DFT results

compound & space group & case & functional & remark & result & lab value \\
\hline
BaAu2SnO2Se2 & C2 & - & BEEF-vdW & - & directionally averaged hole effective mass (harmonic mean) 0.980 m₀ & - \\
PtTe & R-3m & -1.6% biaxial strain in the (0001) plane & HSE06+D3(BJ) & without LO-TO splitting & highest optical phonon frequency at Γ 202 1/cm & PtTe (R-3m): highest zone-centre phonon 185.1 cm⁻¹ (film, Raman) \\